orthorhombic CaVCrB₆ [Imm2, No. 44]; HSE12s; density of states N(E) averaged over approximately EF ± 0.2 eV: 0.301 states/eV per atom
trigonal Fe₇Ni₂ [P3̄m1, No. 164], +3.6% biaxial strain in the (0001) plane; BEEF-vdW; density of states N(E) averaged over approximately EF ± 0.2 eV: 1.043 states/eV per atom; spin polarization ratio near the Fermi energy: -70.38 %; highest spin magnetic moment among all atomic sites: 2.695 μB
YC [Cmcm], on the lattice of YB; rMS-RPBEl; density of states N(E) averaged over approximately EF ± 0.2 eV: 0.522 states/eV per atom; average vF: 4.517 10⁵ m/s
CaC2-type yttrium dicarbide, +3.6% shear strain between [100] and [001]; MN15-L; density of states N(E) averaged over approximately EF ± 0.2 eV: 0.246 states/eV per atom; average vF: 9.600 10⁵ m/s
orthorhombic FeNi₅ [Cmmm, No. 65]; DFT-r2SCAN; density of states N(E) averaged over approximately EF ± 0.2 eV: 0.693 states/eV per atom; spin polarization ratio near the Fermi energy: -59.91 %; highest spin magnetic moment among all atomic sites: 3.089 μB
orthorhombic NiCuAl [Imma, No. 74], at 4.5 GPa; DFT-HSE06 (remark: doubtful: the k-mesh, or the interpolation on it, may be too coarse); density of states N(E) averaged over approximately EF ± 0.2 eV: 0.375 states/eV per atom
Sc2Cu6Ge [C2/m], +3% uniaxial strain along [100]; AM05; density of states N(E) averaged over approximately EF ± 0.2 eV: 0.467 states/eV per atom
orthorhombic GaBNSb [Cmm2, No. 35], on the lattice of GaBNAs; r2SCAN+D3(BJ); density of states N(E) averaged over approximately EF ± 0.2 eV: 0.055 states/eV per atom
MgCd3S3Se [Pmmm], +0.75% biaxial strain in the (100) plane; BEEF-vdW; density of states N(E) averaged over approximately EF ± 0.2 eV: 0.060 states/eV per atom; strain energy per atom: 0.688 meV per atom; ⟨σ∥⟩ (tension positive): 0.900 GPa
tetragonal Ru₂CoPt₄Al [P4/mmm, No. 123], on the lattice of Ru2CoPt4Cu; DFT-HSE06; density of states N(E) averaged over approximately EF ± 0.2 eV: 0.521 states/eV per atom; spin polarization ratio near the Fermi energy: 19.93 %; highest spin magnetic moment among all atomic sites: 2.482 μB
hexagonal Sc₂PtPdGa₂ [P6̄m2, No. 187], on the lattice of Ti2PtPdGa2; DFT (LDA); density of states N(E) averaged over approximately EF ± 0.2 eV: 0.580 states/eV per atom
orthorhombic MnPt₂Al [Cmmm, No. 65]; DFT-r2SCAN (remark: not the ground state); density of states N(E) averaged over approximately EF ± 0.2 eV: 0.265 states/eV per atom; average vF: 7.382 10⁵ m/s; spin polarization ratio near the Fermi energy: 14.09 %; highest spin magnetic moment among all atomic sites: 4.118 μB; orbital magnetic moment of the most magnetic element: 0.030 μB
Sc2AuAl [P4/mmm], on the lattice of Sc2AuIn; DFT (LDA); density of states N(E) averaged over approximately EF ± 0.2 eV: 0.723 states/eV per atom; average vF: 3.397 10⁵ m/s
hexagonal La₂Cu₂PbSn [P6̄m2, No. 187], -0.8% biaxial strain in the (0001) plane; DFT (LDA); density of states N(E) averaged over approximately EF ± 0.2 eV: 0.332 states/eV per atom; strain energy per atom: 1.434 meV per atom; ⟨σ∥⟩ (tension positive): -1.248 GPa
cubic CrMn₃ [Pm3̄m, No. 221]; WC; density of states N(E) averaged over approximately EF ± 0.2 eV: 1.299 states/eV per atom; average vF: 4.008 10⁵ m/s
tetragonal CaGdSeS [P4mm, No. 99]; r2SCAN+SOC (remark: not the ground state); density of states N(E) averaged over approximately EF ± 0.2 eV: 0.390 states/eV per atom; highest spin magnetic moment among all atomic sites: 6.772 μB; largest magnitude of the atomic orbital moment μL: 0.049 μB
tetragonal TiNi₂Pt [P4/mmm, No. 123], -3% biaxial strain in the (001) plane; DFT-r2SCAN (remark: doubtful: the average over energy may be far from the value at the Fermi level itself, and can even change the other way); density of states N(E) averaged over approximately EF ± 0.2 eV: 0.212 states/eV per atom
Li2MoF6 [P312], -0.5% biaxial strain in the (0001) plane; OFR2; density of states N(E) averaged over approximately EF ± 0.2 eV: 0.851 states/eV per atom; spin polarization ratio near the Fermi energy: 100 %; highest spin magnetic moment among all atomic sites: 1.699 μB; strain energy per atom: 0.277 meV per atom; ⟨σ∥⟩ (tension positive): -0.525 GPa
Ti2SiPTe2 [P-4m2]; DFT (LDA); density of states N(E) averaged over approximately EF ± 0.2 eV: 0.351 states/eV per atom
W2N3I3 [Pm]; DFT-HSE06 (remark: doubtful); density of states N(E) averaged over approximately EF ± 0.2 eV: 0.161 states/eV per atom
fcc titanium; DFT (LDA); density of states N(E) averaged over approximately EF ± 0.2 eV: 1.581 states/eV per atom; average vF: 3.782 10⁵ m/s; G_Hill: 33.43 GPa; VRH Young's modulus: 91.97 GPa; elastic stiffness coefficient c11: 142.6 GPa; elastic stiffness coefficient c12: 113.6 GPa; vs experimental value: Ti (P63/mmc): shear modulus 44 GPa; Ti (hcp, P63/mmc): Young's modulus 106 GPa
orthorhombic TiNiCu₄Al₂ [Pmmm, No. 47]; DFT-HSE06; density of states N(E) averaged over approximately EF ± 0.2 eV: 0.397 states/eV per atom
orthorhombic ordered Ta₀.₅Nb₀.₅W [Pmmm, No. 47], -1.5% biaxial strain in the (001) plane; vdW-DF-cx; density of states N(E) averaged over approximately EF ± 0.2 eV: 0.632 states/eV per atom; average vF: 7.382 10⁵ m/s; strain energy per atom: 8.779 meV per atom; ⟨σ∥⟩ (tension positive): -5.998 GPa
rhombohedral ZrV₂C₂ [R3̄m, No. 166]; BEEF-vdW; density of states N(E) averaged over approximately EF ± 0.2 eV: 0.456 states/eV per atom